Calculated properties

crystal  space group  system  functional  theoretical energy band gap [eV]  expt.
Ge₅Si₂C  P3m1, trigonal  under uniaxial strain of -0.75% in the [112̄0] direction  WC  0.00  -
Sb₂S₃  P1̄, triclinic  -  HSE06+D3(BJ)  2.36  Sb2S3 (orthorhombic stibnite, Pnma): band gap = 1.7 eV (single crystal, optical absorption)